{"formula": "PbHgSeTe", "sg": "R3m, no. 160", "xc": "DFT (PBE)", "density of states within about 0.2 eV of the Fermi level [states/eV per atom]": 0.255, "mean Fermi velocity [10⁵ m/s]": 5.836}
{"formula": "ZrCoNiSi2", "sg": "I-4m2, no. 119", "xc": "DFT (PBE)", "density of states within about 0.2 eV of the Fermi level [states/eV per atom]": 0.538, "spin polarisation near the Fermi level [%]": 5.37, "largest spin moment on one atom [μB]": 0.687}
{"formula": "Fe2CoPtNi4", "sg": "Pmm2", "case": "+4.5% uniaxial strain along [010], other dimensions held", "xc": "DFT (PBEsol)", "density of states within about 0.2 eV of the Fermi level [states/eV per atom]": 0.695, "spin polarisation near the Fermi level [%]": -53.06, "largest spin moment on one atom [μB]": 2.935, "energy relative to the unstrained cell [meV/atom]": 21.75, "uniaxial stress, positive in tension [GPa]": 13.46}
{"formula": "TaNb", "sg": "Cmmm, no. 65", "xc": "WC", "density of states within about 0.2 eV of the Fermi level [states/eV per atom]": 1.388, "mean Fermi velocity [10⁵ m/s]": 5.433}
{"formula": "CSi7", "sg": "Pm, no. 6", "case": "-4.5% axial strain in the [100] direction", "xc": "GFN1-xTB (tight binding)", "density of states within about 0.2 eV of the Fermi level [states/eV per atom]": 0.042, "energy relative to the unstrained cell [meV/atom]": 22.45, "uniaxial stress, positive in tension [GPa]": -8.305}
{"formula": "InGaP2", "sg": "R-3m", "xc": "DFT (r2SCAN)", "density of states within about 0.2 eV of the Fermi level [states/eV per atom]": 0.509}
{"formula": "Ta2Nb2Si3Ge", "sg": "Pm, no. 6", "case": "-1.5% equibiaxial strain in (001)", "xc": "WC", "density of states within about 0.2 eV of the Fermi level [states/eV per atom]": 0.365}
{"formula": "BaCaPb2O6", "sg": "P4/mmm, no. 123", "xc": "DFT (PBEsol)", "remark": "doubtful", "density of states within about 0.2 eV of the Fermi level [states/eV per atom]": 0.116}
{"formula": "D022 zirconium trialuminide", "xc": "SCAN", "density of states within about 0.2 eV of the Fermi level [states/eV per atom]": 0.323}
{"formula": "Mn3PtNi2Sb3", "sg": "P3m1, no. 156", "xc": "LDA (VWN)", "density of states within about 0.2 eV of the Fermi level [states/eV per atom]": 0.250, "spin polarisation near the Fermi level [%]": 93.12, "largest spin moment on one atom [μB]": 3.592}
{"formula": "Si2CGe", "sg": "P-4m2, no. 115", "case": "+1% axial strain in the [110] direction", "xc": "DFT (PBEsol)", "density of states within about 0.2 eV of the Fermi level [states/eV per atom]": 0.109, "energy relative to the unstrained cell [meV/atom]": 0.692, "uniaxial stress, positive in tension [GPa]": 1.632}
{"formula": "KIn2CSb", "sg": "P4mm, no. 99", "case": "+1.5% equibiaxial strain in (001)", "xc": "DFT (PBE)", "remark": "doubtful", "density of states within about 0.2 eV of the Fermi level [states/eV per atom]": 0.343, "energy relative to the unstrained cell [meV/atom]": 3.044}
{"formula": "LiFeP", "sg": "P4/nmm, no. 129", "case": "under uniaxial strain of +3% in the [001] direction, other dimensions fixed", "xc": "DFT (r2SCAN)", "density of states within about 0.2 eV of the Fermi level [states/eV per atom]": 0.485, "uniaxial stress, positive in tension [GPa]": 3.051}
{"formula": "PtNiTe2", "sg": "P-3m1, no. 164", "case": "under uniaxial strain of +1.5% in the [1-100] direction, other dimensions fixed", "xc": "DFT (PBEsol)", "density of states within about 0.2 eV of the Fermi level [states/eV per atom]": 0.661}
{"formula": "WMoPtSi3", "sg": "Amm2", "case": "on the lattice of WMoGeSi3", "xc": "PBEsol+SOC", "density of states within about 0.2 eV of the Fermi level [states/eV per atom]": 0.713}
{"formula": "ZrMoPd6", "sg": "Pmm2", "case": "on the lattice of ZrMoNi6", "xc": "WC", "density of states within about 0.2 eV of the Fermi level [states/eV per atom]": 0.533}
{"formula": "Pt2SSe2Te", "sg": "Pm, no. 6", "case": "-1.2% equibiaxial strain in (100)", "xc": "PBE+D3(BJ)", "density of states within about 0.2 eV of the Fermi level [states/eV per atom]": 0.258, "energy relative to the unstrained cell [meV/atom]": 3.495, "mean in-plane stress, positive in tension [GPa]": -2.235}
{"formula": "AgCuAl3", "sg": "P3m1, no. 156", "xc": "SCAN", "density of states within about 0.2 eV of the Fermi level [states/eV per atom]": 0.258}
{"formula": "tin telluride", "sg": "R-3m, no. 166", "case": "at the lattice parameters of GeTe", "xc": "DFT (PBE)", "remark": "doubtful", "density of states within about 0.2 eV of the Fermi level [states/eV per atom]": 0.101}
{"formula": "tungsten", "expt.": "shear modulus 160.6 GPa (bcc), Young's modulus 411 GPa (bcc), C11 501 GPa (bcc, single crystal, 298 K), C12 205.8 GPa (single crystal, 293 K, ultrasonic)", "xc": "DFT (PBE)", "density of states within about 0.2 eV of the Fermi level [states/eV per atom]": 0.449, "mean Fermi velocity [10⁵ m/s]": 7.994, "shear modulus (Hill average) [GPa]": 148.3, "Young's modulus (Hill average) [GPa]": 383.2, "elastic constant C11 [GPa]": 513.0, "elastic constant C12 [GPa]": 202.7}
{"formula": "hcp Ag", "sg": "P63/mmc", "xc": "PW91", "density of states within about 0.2 eV of the Fermi level [states/eV per atom]": 0.287}
{"formula": "Ga2NAs", "sg": "P3m1", "xc": "DFT (PBE)", "density of states within about 0.2 eV of the Fermi level [states/eV per atom]": 0.145}
{"formula": "CrCoB8", "sg": "C2/m, no. 12", "xc": "PW91", "density of states within about 0.2 eV of the Fermi level [states/eV per atom]": 0.338}
{"formula": "CaZrSb2Si2", "sg": "Imm2, no. 44", "xc": "DFT (PBE)", "density of states within about 0.2 eV of the Fermi level [states/eV per atom]": 0.585}
{"formula": "In4S3Te3", "sg": "C2/m, no. 12", "case": "(100) biaxial strain, ε_∥ = +2%, ε_⊥ = 0", "xc": "rVV10", "density of states within about 0.2 eV of the Fermi level [states/eV per atom]": 0.206, "energy relative to the unstrained cell [meV/atom]": 7.151, "mean in-plane stress, positive in tension [GPa]": 1.876}
{"formula": "NiFe7N2", "sg": "P4/mmm, no. 123", "xc": "DFT (PBE)", "density of states within about 0.2 eV of the Fermi level [states/eV per atom]": 0.921, "spin polarisation near the Fermi level [%]": -51.78, "largest spin moment on one atom [μB]": 2.964}
{"formula": "WRe", "sg": "Pm-3m", "case": "at 16 GPa", "xc": "revPBE+SOC", "density of states within about 0.2 eV of the Fermi level [states/eV per atom]": 0.775, "mean Fermi velocity [10⁵ m/s]": 6.344}
{"formula": "TaNbS2Se2", "case": "freestanding sheet", "xc": "WC", "density of states within about 0.2 eV of the Fermi level [states/eV per atom]": 0.703}
{"formula": "Cu3In5", "sg": "Pm, no. 6", "case": "-1% equibiaxial strain in (001)", "xc": "DFT (PBE)", "density of states within about 0.2 eV of the Fermi level [states/eV per atom]": 0.345}
{"formula": "rocksalt zirconium nitride", "sg": "Fm-3m, no. 225", "case": "pressurized to 7.5 GPa", "expt.": "ZrN (Fm-3m): plasma energy 7.35 eV (film, 295 K, Drude-Lorentz fit to published optical spectra)", "xc": "DFT (PBEsol)", "density of states within about 0.2 eV of the Fermi level [states/eV per atom]": 0.319, "mean Fermi velocity [10⁵ m/s]": 10.54, "Drude plasma energy (mean over directions) [eV]": 9.098, "resistivity times mean free path, ρλ (mean over directions) [10⁻¹⁶ Ω m²]": 6.466}
{"formula": "Zr3Nb3C4", "sg": "P3m1, no. 156", "case": "pressurized to 5 GPa", "xc": "DFT (PBE)", "density of states within about 0.2 eV of the Fermi level [states/eV per atom]": 0.507}
{"formula": "Pt2GeSi", "sg": "P4/mmm, no. 123", "case": "pressurized to 4 GPa", "xc": "DFT (PBE)", "density of states within about 0.2 eV of the Fermi level [states/eV per atom]": 0.502, "mean Fermi velocity [10⁵ m/s]": 6.431}